Calculations on CSe in Pnma with HSE06+D3 yield a cell volume per atom of 33.0 Å³/atom.
Calculations on MoTi₄ in I4/m with DFT (r2SCAN) yield a cell volume per atom of 16.8 Å³/atom.
With r2SCAN+D3(BJ), we obtain for GaSbSe₂Te in R3m a cell volume per atom of 25.9 Å³/atom.
Calculations on TlSe-type GaInSe₂ (at 0.5 GPa) with r2SCAN+D3(BJ) yield a cell volume per atom of 24.9 Å³/atom.
Calculations on MgNdOP in R-3m with MACE-MPA-0 (machine-learned potential) yield a cell volume per atom of 18.8 Å³/atom.
Experiment gives C5H6IN3O2 (P212121) a volume of 12.28 Å³/atom (173 K, diffraction). With HSE06+D3(BJ), we obtain for C5H6IN3O2 in P212121 a cell volume per atom of 12.2 Å³/atom.
Calculations on As₃N₅ in C2/c with DFT (r2SCAN) yield a cell volume per atom of 15.3 Å³/atom.
Calculations on Sr3Cu2Sn2 in Immm with PET-MAD-S 1.6 (machine-learned potential) yield a cell volume per atom of 29.6 Å³/atom.
Calculations on LaAlF6 in Fm-3m (+1% uniaxial strain along [110]) with hybrid DFT (HSE06) yield a cell volume per atom of 17.8 Å³/atom.
With r2SCAN+D3(BJ), we obtain for O in C2/m a cell volume per atom of 11.4 Å³/atom.
With PET-OMat-S (machine-learned potential), we obtain for LaYO3 in R-3 (at 6 GPa) a cell volume per atom of 15.5 Å³/atom.
With PET-OMat-S (machine-learned potential), we obtain for Mo₂NbTaW₄ in P-4m2 a cell volume per atom of 16.5 Å³/atom.
Calculations on CsI₃Ti in P6₃/mmc with MACE-MPA-0 (machine-learned potential) yield a cell volume per atom of 41.4 Å³/atom.
With DFT-PBEsol, we obtain for Ba₃S₄SrTe₄Zr₂ in Amm2 a cell volume per atom of 30.1 Å³/atom.
Calculations on InPt₂SbTi₂ in I-42d (+1.2% biaxial strain in the (001) plane) with DFT-PBEsol yield a cell volume per atom of 19.7 Å³/atom.
With EAM (force field), we obtain for MoTa₇ in R-3m (+1.2% uniaxial strain along [1-100]) a cell volume per atom of 17.7 Å³/atom.
In the lab, CaAuBi (F-43m) shows a volume of 26.80 Å³/atom (diffraction). With DFT (r2SCAN), we obtain for CaAuBi in P63/mmc a cell volume per atom of 27.3 Å³/atom.
Experimentally, CH4N2S (Pnma) has a volume of 11.27 Å³/atom (diffraction). With PET-OMat-S+D3(BJ) (machine-learned potential), we obtain for thiourea (CH4N2S) in Pnma a cell volume per atom of 10.5 Å³/atom.
With PET-OMat-S (machine-learned potential), we obtain for B₂Fe₅Ti in Immm a cell volume per atom of 10.5 Å³/atom.
With DFT (r2SCAN), we obtain for Ti3TaNb2GeSi2 in Cm a cell volume per atom of 16.0 Å³/atom.
Calculations on Li4OBr2 in I4/mmm (+1% biaxial strain in the (110) plane) with DFT-PBEsol yield a cell volume per atom of 14.9 Å³/atom.
Calculations on KLiPb2S3 in Cm with DFT (r2SCAN) yield a cell volume per atom of 30.0 Å³/atom.
With MACE-MPA-0 (machine-learned potential), we obtain for MgScTa in I4mm a cell volume per atom of 20.8 Å³/atom.
With PET-OMat-S (machine-learned potential), we obtain for RuSi₃Zr₃ in C2/m a cell volume per atom of 17.3 Å³/atom.